{"formula": "rocksalt zinc(II) oxide", "sg": "Fm-3m, No. 225", "xc": "revPBE", "compression modulus [GPa]": 157, "experiment": "bulk modulus 191 GPa (powder, 300 K, X-ray P-V-T Birch-Murnaghan fit)"}